## CaU2O6 (P-3m1, no. 164)
r2SCAN results
remark: the magnetic order is undecided
magnetization M: 0.22 μ_B/atom

## σ-Ta2Al (P42/mnm)
r2SCAN results
E_f: -0.30 eV per atom
measured: formation enthalpy -34.2 kJ/mol (298 K, Knudsen effusion mass spectrometry)

## silver indium molybdate (C2, no. 5), (26-1) surface
r2SCAN results
γ_surf: 0.49 J/m²

## RbY2CuS4 (Cmcm, no. 63)
r²SCAN+rVV10 results
magnetization M: 0.00 μ_B/atom

## MgPdIn4 (I4/mcm, no. 140)
r2SCAN results
incompressibility: 64 GPa

## Al4GeC4 (P63mc, no. 186)
r2SCAN results
incompressibility: 173 GPa

## Mg2ZrCu (P4/mmm)
r2SCAN results
magnetization M: 0.00 μ_B/atom

## PbPr2Se4 (I-42d, no. 122), start: r²SCAN
G0W0@r²SCAN results
remark: 4f levels left out
lowest direct r2SCAN+G0W0 bandgap: 2.74 eV
r2SCAN-based G0W0 direct–fundamental gap difference: 0.11 eV

## LaZn2PN4 (P3121, no. 152), (0001) surface
r2SCAN results
γ_surf: 1.69 J/m²

## Ca3PtAs2 (Pnma)
derived from HSE06, and from the study of doping limits (r²SCAN+rVV10, against HSE06's band edges) results
Fermi energy range ΔE_F between the two doping limits: 1.56 eV

## thallous sulfide (P31m, no. 157)
r²SCAN+rVV10 results
theoretical band gap: 1.16 eV
measured: Tl2S (R-3): band gap 1.2 eV

## Dy3Au3Sb4 (I-43d)
HSE06 results
remark: 4f levels left out
theoretical direct gap E_g^dir: 1.13 eV

## TaNb7 (I4/mmm, no. 139), (116) surface
r2SCAN results
vacuum work function: 4.20 eV

## CuHg2BSe4 (I-4, no. 82)
HSE06 results
atomic volume: 22.5 Å³/atom

## gallium antimonide, H interstitial defect
r²SCAN+rVV10 results
volume change on inserting one H atom: 21.6 Å³
net spin moment change of the simulation cell after inserting one hydrogen atom: 0.00 Bohr magnetons

## La3Pt8Ga3 (Immm, no. 71)
r²SCAN+rVV10 results
shear modulus: 29 GPa
elastic modulus: 81 GPa

## LaYBi (P4/nmm, no. 129)
r2SCAN results
E_f: -0.85 eV per atom

## MnCo2In8 (Cmmm, no. 65)
r2SCAN results
E_f: -0.01 eV per atom

## barium indate (Ima2, no. 46)
DD-RSH-CAM with spin-orbit coupling results
theoretical DD-RSH-CAM direct–fundamental gap difference E_g,dir − E_g: 0.00 eV

## stannite-type Cu2HgSnTe4
HSE06 results
theoretical direct gap E_g^dir: 0.40 eV
bandgap calculated with spin–orbit coupling (SOC): 0.15 eV

## shimazakiite-4O (calcium pyroborate)
r2SCAN results
atomic volume: 12.0 Å³/atom
measured: volume 12.08 Å³/atom (diffraction)

## Ti3N (R-3c, no. 167)
r²SCAN+rVV10 results
atomic volume: 13.7 Å³/atom

## BaSi(PO4)2 (C2/m)
DD-r²SCANH with spin-orbit coupling results
theoretical band gap: 9.62 eV

## Cd4SeS3 (Pmn21), interstitial O
the study of a defect (r²SCAN, against HSE06's band edges) results
formation energy of the defect with the Fermi level at mid-gap, under growth conditions that favour it: 1.95 eV
formation energy of the interstitial with the Fermi level at midgap, referenced to the pure element: 0.05 eV

## TbCu2Ga3 (P6/mmm)
r2SCAN results
E_f: -0.44 eV per atom

## Zr2BCl2 (R-3m)
vdW-DF3-opt2 results
magnetization M: 0.00 μ_B/atom

## Zr5Sn3C (P63/mcm, no. 193), (11-22) surface
r2SCAN results
γ_surf: 1.60 J/m²

## Ga4GeSb2Se (I-4, no. 82)
r²SCAN+rVV10 results
E_f: -0.26 eV per atom

## Zr2IrAl3 (R-3m, no. 166), (20-25) surface
r2SCAN results
γ_surf: 2.15 J/m²

## BaMn2Ru4O11 (P63mc, no. 186)
r2SCAN results
incompressibility: 157 GPa

## Ba3Ti3O8 (P-1, no. 2)
r²SCAN+U results
atomic volume: 14.2 Å³/atom

## trinickel silicide (Pm-3m, no. 221)
r2SCAN results
rms Fermi velocity: 1.67 10⁵ m/s
ω_p (E ∥ a): 1.97 eV
ω_p (E ∥ b): 1.97 eV
ħω_p,c: 1.97 eV